Within rVV10, vanadium substituting for Mo in MoW2N3 in Cm, monoclinic (1 in 6) (remark: doubtful: it includes the strain energy of another functional's geometry) is found to have a substitutional energy of -1.99 eV.
Ga2CuSiN4 (11-20) in P-6m2, hexagonal (8.0 Å film) was studied in DFT (PBEsol), where its work function equals 5.07 eV.
Within DFT (PBE), a neutral In self-interstitial (In_i) in AlInS3 in P63/mmc, hexagonal (30-atom cell, from the pure elements) (remark: doubtful: it includes the strain energy of another functional's geometry) is found to have an E_f of 3.21 eV.
SiGeO4 (100) in P-421m, tetragonal (4.4 Å film) was studied in PBE+D3(BJ) (remark: doubtful: it includes the strain energy of another functional's geometry), where its surface energy per unit area equals 0.56 J/m².
Within DFT (PBEsol), ZnCdO2 in P3m1, trigonal is found to have a lattice constant a of 3.369 angstrom, a unit-cell parameter c of 5.615 angstrom, a ρ_calc of 6.311 g/cm³, a mean nearest-neighbour (NN) spacing of 2.012 angstrom and a minimum interatomic distance of 1.935 angstrom.
Within AM05, bcc iron (110) (9.9 Å film) is found to have a DOS within ~0.2 eV of EF of 1.135 states/eV per atom, a spin polarization near the Fermi level of 21.96 % and a maximum local spin moment of 2.481 μ_B.
elpasolite ScNaCs2F6 was studied in DFT-LDA, where its frequency of the highest optical mode at Γ in the computed cell equals 499.2 cm-1.
bismuth antimonide (11-20) in R3m, rhombohedral (6.7 Å film) was studied in LAK (remark: doubtful: it includes the strain energy of another functional's geometry), where its surface energy per unit area equals 0.34 J/m².
Ga2InPAs2 (11-20) in P3m1, trigonal (6.1 Å film) was studied in DFT (r2SCAN) (remark: doubtful: it includes the strain energy of another functional's geometry), where its surface energy per unit area equals 0.69 J/m².
Within PW91, rock-salt SrTe in Fm-3m (remark: doubtful: it includes the strain energy of another functional's geometry) is found to have a ΔEf of -1.77 eV per atom.
Ge4S2TeSe in Pc was studied in PET-MAD-S 1.6 (machine-learned potential) (remark: doubtful: it includes the strain energy of another functional's geometry), where its energy relative to the composition-weighted average of Ge2SSe and Ge2STe in their Pmn21 forms equals 5.649 meV/atom.
HfTi3N2 in Amm2 was studied in DFT (PBEsol), where its DOS within ~0.4 eV of EF equals 0.500 states/eV per atom.
Within DFT (PBE), the (110) surface of NiCu in C2/m (7.2 Å film) is found to have a work function of 4.40 eV.
The (100) surface of LiSc2Ga2 in P4/mbm (10.3 Å film) was studied in rev-vdW-DF2, where its DOS within ~0.2 eV of EF equals 0.997 states/eV per atom.
Within DFT-LDA, a neutral S vacancy in InPS4 in I-4 (30-atom cell) is found to have a calculated max. energy gap near EF of 1.918 eV and a calculated HOMO-LUMO gap of 1.918 eV. In experiments on undoped InPS4 (I-4), the band gap is 3.44 eV.
Within DFT-LDA, NiCoGeSi (100) in P21, monoclinic (13.7 Å film) (remark: doubtful: it includes the strain energy of another functional's geometry) is found to have a surface energy per unit area of 1.63 J/m².
In3P2As (100) in I-4m2, tetragonal (8.5 Å film) was studied in PBE+D3(BJ), where its ionisation energy equals 5.07 eV.
rutile-type zirconium dioxide in P42/mnm, tetragonal was studied in HSE06@PBE, where its calculated Eg^dir equals 5.536 eV. As measured, ZrO2 (monoclinic, P21/c) has a smallest direct gap of 5.3 eV (electron energy loss spectroscopy).
Within DFT-LDA, a neutral Zn vacancy defect (VZn) in rock-salt zinc(II) oxide in Fm-3m, cubic (32-atom cell) (remark: doubtful: the moment doesn't fit the electron count, so bands are partly filled on this k-mesh) is found to have a net μ_spin per cell of 1.01 μ_B and a maximum local spin moment of 0.068 μ_B.
Within DFT (PBEsol), a neutral Ru vacancy defect (VRu) in RuBiO3 in R3c, rhombohedral (30-atom cell, from the pure elements) is found to have an E_f of -0.40 eV.
Within DFT (PBE), orthorhombic iron tetraboride is found to have a DOS within ~0.2 eV of EF of 0.346 states/eV per atom.
alpha-quartz silicon dioxide (0001) (11.0 Å film) was studied in DFT (PBE), where its film thickness measured between the outermost atomic centers equals 10.31 angstrom and its minimum interatomic distance equals 1.533 angstrom.
Zn2PBr in P3m1, trigonal was studied in PBE+D3(BJ), where its atomic volume equals 23.4 Å³ per atom.
Within DFT (PBE), PtSnZr2S8 in C2/m, monoclinic is found to have a ΔEf of -0.89 eV per atom.